Crystal  Symmetry  System  Functional  Remark  Result  measured
Ta2MoLi  Fm-3m  on the lattice of Ta2MoZn  PBEsol  doubtful  Fermi-surface average of vF 3.639 10⁵ m/s  -
Cu3Au-type PdCu₃  -  +2% biaxial strain parallel to (001)  r2SCAN  without LO-TO splitting  highest optical phonon frequency at Γ 240 cm⁻¹  -
GdY₃Ni₄Sb₄  P4̄3m, #215  -  MACE-MPA-0 (machine-learned potential)  -  volume per atom 21.7 Å3/atom  -
CSi3  R3m  -  r2SCAN+rVV10  -  electronic density of states near the Fermi level (within about 0.2 eV) 0.156 states/eV per atom; Fermi-surface average of vF 6.728 10⁵ m/s  -
PtAu₇  Fm3̄m, #225  -  LDA  -  electronic density of states near the Fermi level (within about 0.2 eV) 0.298 states/eV per atom  -
pyrite-type GeO₂  -  at p = 12 GPa  TPSS  -  computed minimum direct energy gap 1.891 eV  GeO2 (rutile, P42/mnm) at ambient pressure: band gap 4.68 eV (10 K, optical absorption)
Ti2NbVN4  Pmmm  -2% biaxial strain in the (001) plane  PET-OMAD-S (machine-learned potential)  -  strain-induced change in total energy 12.13 meV atom⁻¹; average in-plane stress (tensile positive) -10.33 GPa  -
Ga₂ScBN₄  Pm, #6  -  SevenNet-l3i5 (machine-learned potential)  -  heat of formation -0.69 eV atom⁻¹  -